| compound | symmetry | observed | method | B<sub>0</sub> [GPa] |
|---|---|---|---|---|
| rock salt scandium mononitride | - | bulk modulus 221 GPa (powder, synchrotron XRD in a diamond anvil cell to 53.9 GPa) | r2SCAN+rVV10 | 217 |
| Ba<sub>2</sub>La<sub>4</sub>CuPtO<sub>10</sub> | Cmmm | - | r2SCAN+U | 124 |
| PtZnSn | F-43m | - | r2SCAN meta-GGA | 122 |
| K2PdC2 | P-3m1 | - | r2SCAN+rVV10 | 40 |